First-principles data

At the hybrid DFT (HSE06) level, Mg2HgZnS4 (magnesium mercury zinc sulfide) (Cm, monoclinic) (+3% (010) biaxial strain) shows an average volume per atom of 23.5 Å^3/atom.
According to DFT (PBEsol), W3VCrN5 (tungsten vanadium chromium nitride) (R3m, rhombohedral) (remark: not the ground state) has an average volume per atom of 9.4 Å^3/atom.
At the DFT (r2SCAN) level, CdAu2SiSe2Te2 (Fmm2, orthorhombic) shows an average volume per atom of 28.1 Å^3/atom.
According to r2SCAN+rVV10, Ag2WBr6 (silver tungsten bromide) (R-3, rhombohedral) (+1.5% (0001) biaxial strain) has an average volume per atom of 27.2 Å^3/atom.
According to EAM (force field), NiAl3 (Pmmm) (-2.4% biaxial strain in the (010) plane) has an average volume per atom of 13.6 Å^3/atom.
According to hybrid DFT (HSE06), AgAlTe2 (I-42d) (+3% biaxial strain in the (100) plane) has an average volume per atom of 31.5 Å^3/atom. As measured, unstrained AgAlTe2 (I-42d) has a volume of 29.31 Å³/atom (diffraction).
At the SevenNet-0 (machine-learned potential) level, Co2PtNiN (cobalt platinum nickel nitride) (P4/mmm, tetragonal) (under an applied pressure of 10 GPa) shows an average volume per atom of 10.2 Å^3/atom.
According to PET-OMAD-S (machine-learned potential), TiMoGe (titanium molybdenum germanide) (Pnma, orthorhombic) (under an applied pressure of 2.5 GPa) has an average volume per atom of 15.2 Å^3/atom.
According to PET-OMat-S (machine-learned potential), RbVBr6 (rubidium vanadium bromide) (F-43m, cubic) has an average volume per atom of 37.6 Å^3/atom.
At the AM05 level, Hf2Pt3Si4 (P-3m1) shows an average volume per atom of 17.8 Å^3/atom.
According to BLYP, intermetallic WNbPt2 (Cmmm, orthorhombic) has an average volume per atom of 16.7 Å^3/atom.
At the hybrid DFT (HSE06) level, HgMgCd4Se4Te2 (Pmm2, orthorhombic) (under an applied pressure of 4.5 GPa) shows an average volume per atom of 28.3 Å^3/atom.
According to PET-OMat-S (machine-learned potential), intermetallic Pd2Co3Pt2Ni (I-4m2, tetragonal) (-0.75% (100) biaxial strain) has an average volume per atom of 13.2 Å^3/atom.
At the DFT (r2SCAN) level, Rh4Sb4SeS3 (R3, rhombohedral) shows an average volume per atom of 19.0 Å^3/atom.
At the GFN1-xTB (tight binding) level, ordered Sn0.5Si0.125Ge0.375 (R3m, rhombohedral) (uniaxial strain ε = -0.75% along [0001]) shows an average volume per atom of 28.1 Å^3/atom.
According to vdW-DF3-opt2, NaAu3ZrTe4 (sodium gold zirconium telluride) (P-42m, tetragonal) has an average volume per atom of 30.3 Å^3/atom.
According to PET-OMAD-S (machine-learned potential), Mo2V2C3 (molybdenum vanadium carbide) (R3m, rhombohedral) (under an applied pressure of 16 GPa) has an average volume per atom of 9.7 Å^3/atom.
At the PET-OMat-S (machine-learned potential) level, intermetallic AgCo8 (I4/mmm, tetragonal) shows an average volume per atom of 11.6 Å^3/atom.
According to DFT (PBEsol), Ca4NiS6 (R-3c) has an average volume per atom of 20.2 Å^3/atom.
According to HSE06+D3, C6H4S4 (P-1) (at 1.5 GPa) has an average volume per atom of 13.3 Å^3/atom. Experimentally, C6H4S4 (P-1) at ambient pressure has a volume of 14.46 Å³/atom (100 K, diffraction).
According to DFT (PBEsol), AlGaN2 (P-3m1) has an average volume per atom of 8.8 Å^3/atom.
At the DFT (r2SCAN) level, Ba2OTe (P4/nmm) shows an average volume per atom of 32.3 Å^3/atom. As measured, Ba2OTe (P4/nmm) has a volume of 31.49 Å³/atom (200 K, diffraction).
At the DFT (r2SCAN) level, SrPd4O8 (strontium palladium oxide) (R-3m, rhombohedral) shows an average volume per atom of 15.1 Å^3/atom.
According to DFT (PBEsol), Ni3IrGe2Si2 (Pm, monoclinic) has an average volume per atom of 13.1 Å^3/atom.
At the DFT (PBEsol) level, intermetallic CrRu3Al2 (Cmmm, orthorhombic) shows an average volume per atom of 12.9 Å^3/atom.
According to DFT (r2SCAN), NiAs-type AlP (P63/mmc) (-0.75% biaxial strain in the (11-20) plane) has an average volume per atom of 15.8 Å^3/atom.
At the SevenNet-l3i5 (machine-learned potential) level, ordered Mg0.8Zn0.2Se (R-3m, rhombohedral) shows an average volume per atom of 20.6 Å^3/atom.
At the DFT (PBEsol) level, intermetallic TaNb2W5 (Fmmm, orthorhombic) shows an average volume per atom of 16.3 Å^3/atom.
At the DFT (PBEsol) level, intermetallic Ca2In (Pnma, orthorhombic) (+2% (001) biaxial strain) shows an average volume per atom of 31.7 Å^3/atom. Experimentally, unstrained Ca2In (Pnma) has a volume of 32.53 Å³/atom (diffraction).
At the EAM (force field) level, intermetallic CoCu4Al7 (Cmm2, orthorhombic) (under an applied pressure of 4 GPa) shows an average volume per atom of 14.7 Å^3/atom.
According to DFT (PBEsol), PtCu (C2/m) has an average volume per atom of 13.4 Å^3/atom.
At the DFT (r2SCAN) level, Ta (Fm-3m, cubic) shows an average volume per atom of 18.7 Å^3/atom. When Ta (P-421m) is measured, the volume is 18.44 Å³/atom (295 K, diffraction).